First-principles data

We ran RPBE on HfW3Mo2N6 (space group P-3m1) (at 16 GPa) and found that its average volume per atom is 10 Å³ per atom.

When Ge2Sc2Te5 (space group P-3m1) (+1.2% (0001) biaxial strain) is calculated with rVV10, the lowest Γ-point phonon frequency excluding acoustic modes (imaginary reported as negative) is -44.21 cm^-1.

We ran r2SCAN on Mn2CoPt (space group P4/mmm) and found that its E_f is -0.5 eV/atom.

We ran PBEsol on HfTiN2 (space group P-6m2) and found that its DOS within ~0.2 eV of EF is 0.270 states/eV per atom, its isotropic shear modulus μ (Hill approximation) is 156.9 GPa, its modulus of elasticity (Hill average) is 396.4 GPa, its elastic constant C11 is 540.2 GPa, its elastic constant C12 is 155.3 GPa and its elastic constant C13 is 129.9 GPa.

We ran PET-OMAD-S (machine-learned potential) on ZrSi3O8 (space group P3) (under uniaxial strain of +1.6% in the [0001] direction) and found that its strain energy per atom is 1.916 meV/atom and its applied uniaxial stress (σ > 0 for tension) is 2.102 GPa.

We ran PBE+U on LiScNi2O4 (space group P4/nmm) and found that its unit cell dimension a is 7.446 Å and its unit-cell parameter c is 3.128 Å.

We ran MACE-MPA-0 (machine-learned potential) on MgCNi3 (space group Pm-3m) (remark: without LO-TO splitting) and found that its maximum zone-center phonon frequency (no LO-TO splitting) is 503 cm^-1.

When Hf8Si7Ge (space group Fmmm) (using the Ti8Si7Ge cell parameters) is calculated with r2SCAN, the DOS within ~0.4 eV of EF is 0.340 states/eV per atom.

When Na2Mg2SiSe (space group Pmm2) is calculated with SevenNet-l3i5 (machine-learned potential) (remark: without LO-TO splitting), the maximum zone-center phonon frequency (no LO-TO splitting) is 389 cm^-1.

We ran WC on AgCuAl4 (space group P4/mmm) and found that its DOS within ~0.2 eV of EF is 0.309 states/eV per atom.

We ran PBE on Li3Ga (space group Fm-3m) (+0.5% uniaxial strain along [111]) and found that its unit cell dimension a is 6.389 Å, its crystal density is 2.306 g/cc, its mean nearest-neighbor separation is 2.763 Å, its min. Ga–1NN distance is 2.763 Å, its largest Ga–ligand distance in the first coordination shell is 2.776 Å and its mean transverse strain ε_trans is -0.064 %.

When CaCrB3O7 (space group Cmme) is calculated with r2SCAN, the maximum local spin moment is 2.890 μB.

When VN (space group P6_3mc) (at 9 gigapascals) is calculated with LDA, the electronic density of states at the Fermi level N(EF) is 0.407 states/eV per atom and the average vF is 2.369 10⁵ m/s.

We ran LAK on VPtS4 (space group P2/m) and found that its magnetic moment is 0.2 Bohr magnetons per atom.

We ran PBE on half-Heusler ErNiSb (space group F-43m) and found that its average vF is 0.350 10⁵ m/s and its maximum local spin moment is 2.598 μB.

When InAl3As4 (space group Amm2) is calculated with PBEsol, the theoretical lowest direct band-gap energy E_dir is 1.121 eV.

When CdZnSSe (space group P3m1) (-1% (0001) biaxial strain) is calculated with PBE, the strain energy per atom is 1.822 meV/atom and the average in-plane stress (tensile positive) is -1.034 GPa.

We ran GFN1-xTB (tight binding) on WMoS2Se2 (space group P-6m2) (+0.75% uniaxial strain along [1-100]) and found that its me* is 0.58 m0.

When cubic KTaO3 is calculated with LDA, the average volume per atom is 12 Å³ per atom. Experiment gives KTaO3 (Pm-3m) a volume of 12.69 Å³/atom (298 K, diffraction).

We ran r2SCAN on Cr2V4O11 (space group C2/m) and found that its magnetic moment is 0.6 Bohr magnetons per atom.

We ran LDA on Ge3Sn3N8 (space group P-6) (remark: doubtful: it includes the strain energy of another functional's geometry) and found that its E_f is -0.2 eV/atom.

When CuPt-ordered Ga2PAs (space group R3m) (+0.75% biaxial strain in the (11-20) plane) is calculated with PET-OMat-S (machine-learned potential), the lowest Γ-point phonon frequency excluding acoustic modes (imaginary reported as negative) is 66.74 cm^-1.

We ran r2SCAN on LaAlSc2O6 (space group P-3m1) and found that its crystal density is 4.447 g/cc, its mean nearest-neighbor separation is 2.097 Å, its unit cell dimension a is 3.494 Å, its unit-cell parameter c is 12.42 Å and its mean distance d_avg of the 6 nearest atoms from the Al site is 2.169 Å.

When NbSi2C2Sn (space group P3m1) is calculated with PET-OMAD-S (machine-learned potential), the average volume per atom is 15 Å³ per atom.